Simulation summary

At the evGW0 from r2SCAN level, InVO4 [Cmcm] shows a minimum direct band gap (evGW0) of 5.83 eV.
At the r2SCAN level, NiIrO4 [P2/c] shows a shear modulus of 97 GPa and an elastic modulus (E) of 244 GPa.
At the r2SCAN level, Sr3AlGe2 [Pnma] (remark: the magnetic order is undecided) shows a maximum local moment m_max of 0.03 μ_B, a net magnetization of 0.03 T and a magnitude of the spin polarization at the Fermi level of 2 %.
According to r2SCAN, TiMn2B4 [Immm] has a bulk elastic modulus of 240 GPa.
According to HSE06 with spin-orbit coupling where it matters, over all directions, Zn2GeO4 (zinc orthogermanate) [Pnma] has a CBM effective mass of 0.34 mₑ.
According to r2SCAN, rhombohedral Sb2Te3 [R-3m] has a bulk elastic modulus of 21 GPa. Experimentally, it has a bulk modulus of 30.2 GPa (powder, high-pressure X-ray diffraction).
At the r2SCAN level, HfGe2O6(11-1) surface [C2/c] shows an ionization potential of 7.96 eV.
According to PBEsol, Ti3Al [P63/mmc] has a net magnetization of 0.00 μ_B/atom.
At the r2SCAN level, LaCu5In [Pnnm] shows a volume per atom of 16.1 Å3/atom.
According to HSE06, SrZrGe2O7 [P21/c] has a calculated band-gap energy of 5.78 eV.
According to r2SCAN, Be8AlSn7As16(102) surface [I-4] has a γ_surf of 0.81 J/m^2.
According to r2SCAN, SrSnS3 [Pnma] has a formation energy from the elements of -1.30 eV atom⁻¹.
According to r2SCAN+rVV10, BaSc2Te4(100) surface [Pnma] has a semi-local DFT electron affinity (EA) of 3.30 eV and a semilocal IP of 3.96 eV.
According to r2SCAN, interstitial P in Sc3Ru2Zn [P4/mmm] has an Eb of one added P atom of -0.27 eV, a ΔV on adding one P atom of 22.4 Å^3 and a change in total magnetization of the cell upon insertion of one P atom of 0.00 μ_B.
According to r2SCAN, Mg2IrAl3(21-30) surface [P63/mmc] has a WF of 3.91 eV.
At the the study of a defect in HSE06 (with r2SCAN's lattice and size correction) level, an As vacancy defect in Cs2SiAs2 [Ibam] shows a donor level below the CBM (HSE06) of 1.04 eV, a HSE06 acceptor ionisation energy of the defect, measured from the top of the valence band of 0.96 eV and a min(ET − EV, EC − ET) for the deepest defect level in HSE06 of 0.85 eV.